Q: What does DFT (r2SCAN) give for Ni$_2$In$_2$SnSb (No. 115) (lattice parameters set to Au$_2$In$_2$SnSb values)?
A: The e-ph resistivity at 300 K (I ∥ ab) is 49.64 uOhm cm, the phonon-limited electrical resistivity ρ$_c$ at 300 K is 74.39 uOhm cm, the electron-phonon mass enhancement parameter λ is 0.845 and the electron mean free path λ (300 K) is 3.413 nm.

Q: What does DFT (r2SCAN) give for RuRh$_3$Al$_4$ (No. 123)?
A: The e-ph resistivity at 300 K (I ∥ ab) is 4.739 uOhm cm, the phonon-limited electrical resistivity ρ$_c$ at 300 K is 4.019 uOhm cm, the electron-phonon mass enhancement parameter λ is 0.104 and the electron mean free path λ (300 K) is 51.75 nm.

Experiment gives Ti3AlC2 (P63/mmc) a resistivity of 39 μΩ cm (295 K) and a resistivity of 99 μΩ cm (ceramic, along c).
Q: What does DFT (r2SCAN) give for α-Ti$_3$AlC$_2$?
A: The e-ph resistivity at 300 K (I ∥ ab) is 12.33 uOhm cm, the phonon-limited electrical resistivity ρ$_c$ at 300 K is 64.83 uOhm cm, the electron-phonon mass enhancement parameter λ is 0.198 and the electron mean free path λ (300 K) is 12.23 nm.

Task: estimate the DFT (r2SCAN) result for VTaCN (No. 157).
Answer: e-ph resistivity at 300 K (I ∥ ab) 71.18 uOhm cm, phonon-limited electrical resistivity ρ$_c$ at 300 K 116.3 uOhm cm, electron-phonon mass enhancement parameter λ 0.634 and electron mean free path λ (300 K) 3.007 nm

Task: estimate the DFT (r2SCAN) result for La$_2$SbSe (No. 123).
Answer: e-ph resistivity at 300 K (I ∥ ab) 27.55 uOhm cm, phonon-limited electrical resistivity ρ$_c$ at 300 K 24.27 uOhm cm, electron-phonon mass enhancement parameter λ 0.270 and electron mean free path λ (300 K) 8.583 nm

Q: What does DFT (r2SCAN) give for Sc$_2$Si (No. 129)?
A: The e-ph resistivity at 300 K (I ∥ ab) is 56.27 uOhm cm, the phonon-limited electrical resistivity ρ$_c$ at 300 K is 64.48 uOhm cm, the electron-phonon mass enhancement parameter λ is 0.225 and the electron mean free path λ (300 K) is 4.527 nm.

Q: What does DFT (r2SCAN) give for Lu$_2$Ir$_3$Ga (No. 166)?
A: The e-ph resistivity at 300 K (I ∥ ab) is 53.87 uOhm cm, the phonon-limited electrical resistivity ρ$_c$ at 300 K is 19.14 uOhm cm, the electron-phonon mass enhancement parameter λ is 0.502 and the electron mean free path λ (300 K) is 4.471 nm.

Task: estimate the DFT (r2SCAN) result for RuRh (No. 141).
Answer: e-ph resistivity at 300 K (I ∥ ab) 9.381 uOhm cm, phonon-limited electrical resistivity ρ$_c$ at 300 K 11.88 uOhm cm, electron-phonon mass enhancement parameter λ 0.663 and electron mean free path λ (300 K) 4.560 nm

Task: estimate the DFT (r2SCAN) result for ZrCu2Ga (P63/mmc) (on the lattice of ZrCu2Sn).
Answer: e-ph resistivity at 300 K (I ∥ ab) 50.79 uOhm cm, phonon-limited electrical resistivity ρ$_c$ at 300 K 87.44 uOhm cm, electron-phonon mass enhancement parameter λ 0.619 and electron mean free path λ (300 K) 3.128 nm

Task: estimate the DFT (r2SCAN) result for CaLa$_2$InN (No. 123) (lattice parameters set to SrLa$_2$InN values) (remark: doubtful).
Answer: e-ph resistivity at 300 K (I ∥ ab) 100.3 uOhm cm, phonon-limited electrical resistivity ρ$_c$ at 300 K 93.90 uOhm cm, electron-phonon mass enhancement parameter λ 0.339 and electron mean free path λ (300 K) 5.842 nm

Task: estimate the DFT (r2SCAN) result for ZnCu$_5$ (No. 123).
Answer: e-ph resistivity at 300 K (I ∥ ab) 2.680 uOhm cm, phonon-limited electrical resistivity ρ$_c$ at 300 K 2.704 uOhm cm, electron-phonon mass enhancement parameter λ 0.166 and electron mean free path λ (300 K) 29.85 nm

Task: estimate the DFT (r2SCAN) result for PtGaSi (No. 129).
Answer: e-ph resistivity at 300 K (I ∥ ab) 16.53 uOhm cm, phonon-limited electrical resistivity ρ$_c$ at 300 K 22.65 uOhm cm, electron-phonon mass enhancement parameter λ 0.682 and electron mean free path λ (300 K) 6.992 nm